| crystal | symmetry | system | method | remark | net magnetic moment μ [μB/atom] | experiment |
|---|---|---|---|---|---|---|
| orthorhombic LiCrTiO4 | Imma, #74 | biaxial ε∥ = +2.4%, (010) plane | DFT (PBEsol) | - | 0.00 | - |
| tetragonal SrCaHfIrO6 | I-4, #82 | - | DFT (r2SCAN) | - | 0.10 | - |
| rhombohedral AlScFe2O6 | R3, #146 | - | DFT (PBE) | - | 0.00 | - |
| cubic Co3O4 | Fd-3m, #227 | - | revPBE | not the ground state | 0.43 | - |
| cubic perovskite BaRuO3 | Pm-3m, #221 | P = 6 GPa | DFT (PBE) | - | 0.24 | BaRuO3 (3C cubic perovskite, Pm-3m) at ambient pressure: saturation moment per atom 0.16 μB |
| cubic RuBiO3 | Pm-3m, #221 | - | DFT (r2SCAN) | - | 0.22 | - |
| cubic Ni | Im-3m, #229 | - | LAK | - | 0.64 | Ni (bcc, Im-3m): saturation moment per atom 0.52 μB (film under 3.5 nm thick on GaAs(001)) |
| trigonal WNb2CrN4 | P-3m1, #164 | - | hybrid DFT (HSE06) | not the ground state | 0.14 | - |
| CeLaSb2Te2 | P4mm | -1% uniaxial strain along [100] | DFT (PBEsol) | - | 0.10 | - |
| tetragonal NbTiO4 | P4/mmm, #123 | uniaxial strain ∥ [001]: +0.8% | DFT (LDA) | - | 0.16 | - |
| tetragonal Sr2RuSnO6 | I4/m, #87 | - | DFT (LDA) | - | 0.20 | - |
| cubic EuOs4Pb12 | Im-3, #204 | - | PBE+U | - | 0.42 | - |
| K2V2OF10 | P2/c | - | PBE+U | - | 0.00 | - |
| orthorhombic Sr2Mn2O5 | Pbam, #55 | biaxial ε∥ = +0.75%, (010) plane | DFT (r2SCAN) | not the ground state | 0.89 | - |
| cubic MoCo | Pm-3m, #221 | - | DFT (LDA) | not the ground state | 0.63 | - |
| rhombohedral AuCrS2 | R-3m, #166 | - | PBEsol+U | - | 0.00 | - |
| hexagonal FePt | P-6m2, #187 | - | DFT (PBE) | - | 1.57 | FePt (L1_0, P4/mmm): saturation moment per atom 1.7 μB (approximate value, magnetometry) |
| rhombohedral Mn2Te3 | R-3c, #167 | biaxial ε∥ = +1.6%, (0001) plane | DFT (PBEsol) | - | 0.00 | - |
| orthorhombic LiFeF3 | Cmc21, #36 | biaxial ε∥ = +2.4%, (001) plane | mBJ | - | 0.00 | - |
| monoclinic Co3Pt2Ni3 | Pm, #6 | uniaxial strain ∥ [010]: +3% | DFT (PBEsol) | - | 0.96 | - |
| orthorhombic Pt4Co2Ge3 | Amm2, #38 | - | DFT (PBE) | - | 0.17 | - |
| kappa-Hf9Re4Co | - | - | DFT (PBE) | - | 0.00 | - |
| cubic Fe3Si | Pm-3n, #223 | - | DFT (PBE) | - | 1.53 | Fe3Si (D0_3, Fm-3m): saturation moment per atom 1.27 μB (6.5 K, bulk, prepared at 800 C) |
| tetragonal Sr2MnVO6 | P4/mmm, #123 | - | revPBE | - | 0.28 | - |